* SnRhU (P-62m, no. 189): PBEsol+SOC density of states within about 0.4 eV of the Fermi level 1.778 states/eV per atom, largest spin moment on one atom 1.729 μB, largest orbital moment on one atom, in size 2.361 μB [experiment: ordered moment 2.1 μB (for U, by neutron scattering)]
* Zn₅Hg₂S₄Se₃ (Cm, no. 8), neutral Hg_{S} defect (site 1 of 4), 42-atom supercell, elemental reference states: N12 (remark: doubtful: it includes the strain energy of another functional's geometry) defect formation energy 4.05 eV
* V3Rh5 (Amm2): HSE06 density of states within about 0.4 eV of the Fermi level 0.677 states/eV per atom
* Ga₄NP₂As (Cm, no. 8), (010) surface, t_film = 7.4 Å: PBEsol electron affinity 3.98 eV
* Sc3NiAl5 (P-62m): SevenNet-l3i5 (machine-learned potential) elastic constant C44 53.16 GPa, Poisson's ratio (Hill average) 0.319, longitudinal speed of sound in a polycrystal 6.283 km/s, transverse speed of sound in a polycrystal 3.241 km/s, elastic Debye temperature 414.3 K
* FeLa₂LiO₆ (R-3, no. 148), Lu_{La} defect, substituted fraction x = 1/8: PBEsol (remark: not the ground state) net spin moment of the cell 12 μB, largest spin moment on one atom 2.222 μB
* IrCr₃ (Pm-3n, no. 223), Ag_{Ir} defect, substituted fraction x = 1/8: rMS-RPBEl substitution energy 2.73 eV
* Au₅Y₄La (P4/mmm, no. 123): HSE06 theoretical band gap 0.00 eV
* Nb2Se (C2/m), (100) surface, 13.9 Å film: r2SCAN+SOC density of states within about 0.2 eV of the Fermi level 0.465 states/eV per atom
* MoW₂Ta₂S₁₀, neutral V_{S} defect (next to 1 Ta and 2 W) in a sheet, 30-atom supercell, elemental reference states: optPBE-vdW (remark: doubtful: it includes the strain energy of another functional's geometry) defect formation energy 3.10 eV
* CoMo₂Ti₃ (P4/mmm, no. 123), (110) surface, t_film = 8.7 Å: r²SCAN (remark: doubtful) density of states within about 0.2 eV of the Fermi level 0.999 states/eV per atom, spin polarisation near the Fermi level -7.07 %, largest spin moment on one atom 1.287 μB
* Ni₂Nb (I4/mmm, no. 139), neutral Ni_{Nb} defect, 27-atom host supercell, Ni-rich regime: AM05 (remark: doubtful: it includes the strain energy of another functional's geometry) defect formation energy 0.41 eV
* Tl₅LaTe₄ (C2/m, no. 12): HSE06 theoretical smallest direct gap 1.712 eV
* Ru4Ir (R-3m): HSE06 density of states within about 0.4 eV of the Fermi level 0.787 states/eV per atom
* Ag2HgSnS3Te (Cm), (010) surface, 12.3 Å film: HISS ionization potential 6.77 eV
* Mg2WRh3 (P4/mmm), Ru substituting for Rh (next to 8 Mg and 4 Rh), 1 in 12: r2SCAN+SOC density of states within about 0.4 eV of the Fermi level 0.665 states/eV per atom
* Pd₉Sc₂Te (P4/mmm, no. 123): r²SCAN lattice constant a 3.987 Å, lattice constant c 12.09 Å
* Sb₆S₄Se₂Te₃ (Cm, no. 8): HSE12s theoretical band gap 0.62 eV
* rock salt PbSe (Fm-3m, no. 225), Rh_{Pb} defect, substituted fraction x = 1/16: r²SCAN lattice constant a 6.131 Å, mean distance from the doped site to its 6 nearest neighbours 2.705 Å, change in volume per atom -2.333 %
* InCdSbSe (R3m, no. 160), (11-20) surface, t_film = 9.0 Å: PBEsol surface energy 0.33 J/m²
* ordered InSe₀.₇₅S₀.₂₅ (P2/m, no. 10), two-dimensional structure, 1L nanosheet: HSE06+D3 mean distance to the nearest neighbour 2.595 Å, height between the outermost atoms 5.349 Å, lattice constant a 3.984 Å, lattice constant b 6.898 Å
* ZrTiSb2 (P21): LDA density of states within about 0.2 eV of the Fermi level 0.527 states/eV per atom
* GaAcF₆ (R-3m, no. 166): PBEsol (remark: without LO-TO splitting) top optical phonon 570 cm⁻¹
* AgNO₃ (P2₁2₁2, no. 18), (001) surface, t_film = 10.2 Å: HSE06 mean distance to the nearest neighbour 1.478 Å, distance between the film's outermost nuclei 9.170 Å, shortest distance between two atoms 1.234 Å
* ZnIrBa₂O₆ (Fm-3m, no. 225), F_{O} defect, substituted fraction x = 1/18: HSE06 (remark: not the ground state; doubtful: it includes the strain energy of another functional's geometry) substitution energy -1.68 eV
* TaCrC₂ (P4/mmm, no. 123), (110) surface, t_film = 6.5 Å: r2SCAN+SOC (remark: doubtful) work function 4.11 eV
* ZnAuLa₂Si₂ (P-6m2, no. 187): TM density of states within about 0.4 eV of the Fermi level 0.672 states/eV per atom
* AlCu₄Sc (F-43m, no. 216), Ga_{Al} defect, substituted fraction x = 1/4: HSE06 substitution energy 0.03 eV
* Pt₄BaAs₆ (C2/c, no. 15), Si_{As} defect (site 1 of 3), 4.17% Si-doped: HSE06 theoretical widest gap near the Fermi level 0.447 eV, theoretical gap between filled and empty levels 0.000 eV
* Cu₃Sr₂O₅ (Cmmm, no. 65), Ag_{Cu} defect (site 1 of 2), substituted fraction x = 1/12: r²SCAN lattice constant a 3.929 Å, lattice constant b 19.64 Å, lattice constant c 3.456 Å, mean distance from the doped site to its 4 nearest neighbours 2.148 Å, change in volume per atom 1.409 %
* MoW₂Nb, (010)-oriented film, thickness t ≈ 9 Å (ordered-cell indices), Ta substitution at the outermost Mo sites: PBEsol density of states within about 0.2 eV of the Fermi level 0.721 states/eV per atom
* CmO₂ (Fm-3m, no. 225), (110) surface, t_film = 9.5 Å: HSE06 (remark: doubtful) theoretical band gap 0.00 eV